First-principles data

- zinc cadmium oxide ZnCdO2 (P4/mmm, tetragonal), (110)-oriented surface, thickness t = 9.0 Å: LDA+U D(E) averaged from about 0.2 eV below to about 0.2 eV above E_F 0.073 states/eV per atom
- NbZrO4 (P-4m2), neutral O vacancy (4-fold site), under -2.4% of biaxial strain in the (001) plane, 24-atom cell: DFT-PBEsol maximum atomic displacement in the host lattice 0.405 Å
- CaNiH3 (Pm-3m): SCAN cell volume per atom 8.5 Å³/atom [experiment: volume = 8.96 Å³/atom (diffraction)]
- gallium aluminum nitride GaAl3N4 (P3m1, trigonal): HSE06@PBE computed maximum gap around the Fermi energy 4.736 eV, computed energy of the lowest unoccupied state relative to the highest occupied state 4.736 eV [experiment: GaAl3N4 (alloy, P63mc): band gap = 5.2 eV (film, doped, 295 K, photoluminescence)]
- Pb3SnC2Ge2 (R3m, rhombohedral): DFT-PBEsol D(E) averaged from about 0.4 eV below to about 0.4 eV above E_F 0.446 states/eV per atom
- Ag (Fm-3m): DFT (LDA) mean magnitude of the group velocity on the Fermi surface 13.86 10⁵ m/s
- SnSi5C6 (C2), neutral C interstitial, 36-atom cell, from the pure elements: DFT (r2SCAN) formation energy E_f 5.70 eV
- chalcopyrite MgSnAs2 (I-42d), (110) surface, 8.7 Å film: hybrid DFT (HSE06) computed bandgap energy 1.48 eV
- CsCl-type LaZn (Pm-3m), Al substituting for Zn, 1 in 16: DFT-PBE lattice constant a 3.765 Å, doped-site bond distance d_avg, averaged over the 8 nearest neighbours 3.269 Å, relative change in mean atomic volume 0.164 %
- CoCdC2O6 (R-3, rhombohedral): DFT (r2SCAN) (remark: doubtful) directionally averaged hole effective mass (harmonic mean) 6.657 m_0
- VOBr (Pmmn, orthorhombic), isolated sheet, 2L: r²SCAN+rVV10 CBM depth below vacuum 5.23 eV
- KSn4P3O12 (R3c): DFT (r2SCAN) lattice constant a 9.796 Å, lattice parameter c 24.53 Å, density 3.904 g cm⁻³, mean distance to the closest neighbouring atom 1.716 Å, average distance from K to its 12 nearest neighbors 2.915 Å [experiment: a = 9.734, c = 24.475 Å (293 K, diffraction), density = 3.999 g/cm³ (X-ray density, X-ray diffraction)]